Computed values

MnBaGe in No. 129 (biaxially strained by -1.6% in the (001) plane) was studied in GGA-PBE, where its unit-cell edge length a equals 4.260 Å, its cell parameter along the c axis equals 9.706 Å, its density equals 4.995 g/cc, its mean nearest-neighbour (NN) spacing equals 2.806 Å, its minimum first-shell distance around Mn equals 2.542 Å and its distance from Mn to its farthest first-shell neighbor equals 2.542 Å. When unstrained MnBaGe (P4/nmm) is measured, a = 4.507 Å (powder, neutron diffraction at low temperature).
Within GGA-PBE, TiAgRb2F6 in No. 225 is found to have a unit-cell edge length a of 8.898 Å, a density of 4.155 g/cc and a mean nearest-neighbour (NN) spacing of 2.270 Å.
NbTa2N3 in No. 189 (under 2 GPa pressure) was studied in GGA-PBEsol, where its unit-cell edge length a equals 5.172 Å, its cell parameter along the c axis equals 2.885 Å, its density equals 12.35 g/cc, its mean nearest-neighbour (NN) spacing equals 2.078 Å, its minimum first-shell distance around Ta equals 2.145 Å and its distance from Ta to its farthest first-shell neighbor equals 2.145 Å.
MnRuCo2Pb2 in P-3m1 (+1.5% uniaxial strain along [1-100]) was studied in GGA-PBE, where its unit-cell edge length a equals 4.455 Å, its cell parameter along the c axis equals 5.639 Å, its density equals 11.91 g/cc, its mean nearest-neighbour (NN) spacing equals 2.677 Å, its minimum first-shell distance around Pb equals 2.635 Å and its distance from Pb to its farthest first-shell neighbor equals 3.085 Å.
IrRh in Pmmm was studied in r²SCAN, where its unit-cell edge length a equals 2.707 Å, its lattice parameter b equals 3.831 Å, its cell parameter along the c axis equals 8.116 Å, its density equals 17.47 g/cc, its mean nearest-neighbour (NN) spacing equals 2.699 Å and its minimum first-shell distance around Rh equals 2.696 Å.
Within GGA-PBE, Co2Rh in No. 187 is found to have a unit-cell edge length a of 2.614 Å, a cell parameter along the c axis of 24.82 Å, a density of 9.987 g/cc, a mean nearest-neighbour (NN) spacing of 2.518 Å, a minimum first-shell distance around Rh of 2.601 Å and a distance from Rh to its farthest first-shell neighbor of 2.622 Å.
K3Ca2SbO6 in Fddd was studied in GGA-PBEsol, where its unit-cell edge length a equals 7.193 Å, its lattice parameter b equals 9.823 Å, its cell parameter along the c axis equals 20.09 Å, its density equals 3.886 g/cc, its mean nearest-neighbour (NN) spacing equals 2.244 Å and its minimum first-shell distance around K equals 2.602 Å.
Sn2GaHgO6 in No. 146 was studied in GGA-PBEsol, where its unit-cell edge length a equals 5.517 Å, its cell parameter along the c axis equals 14.12 Å, its density equals 8.079 g/cc, its mean nearest-neighbour (NN) spacing equals 2.075 Å, its minimum first-shell distance around O equals 1.994 Å and its distance from O to its farthest first-shell neighbor equals 2.256 Å.
Hg2Au2Ca3Sr3 in No. 38 (biaxially strained by +1% in the (001) plane) was studied in GGA-PBEsol, where its unit-cell edge length a equals 4.350 Å, its lattice parameter b equals 11.90 Å, its cell parameter along the c axis equals 11.84 Å, its density equals 6.386 g/cc, its mean nearest-neighbour (NN) spacing equals 3.182 Å and its minimum first-shell distance around Sr equals 3.241 Å.
Si2GeSn in P3m1 was studied in GGA-PBEsol, where its unit-cell edge length a equals 4.046 Å, its cell parameter along the c axis equals 6.748 Å, its density equals 4.297 g/cc and its mean nearest-neighbour (NN) spacing equals 2.454 Å.
Within PBE+D3(BJ), Pt2ZrSe6 in No. 164 (-1% uniaxial strain parallel to [1-100]) is found to have a unit-cell edge length a of 3.717 Å, a cell parameter along the c axis of 15.95 Å, a density of 8.258 g/cc, a mean nearest-neighbour (NN) spacing of 2.568 Å, a minimum first-shell distance around Se of 2.506 Å and a distance from Se to its farthest first-shell neighbor of 2.693 Å.
Sr2GdAu5S6 in C2/m was studied in PBE+U, where its unit-cell edge length a equals 14.16 Å, its lattice parameter b equals 4.135 Å, its cell parameter along the c axis equals 10.92 Å and its β angle of the conventional unit cell equals 97.60 deg.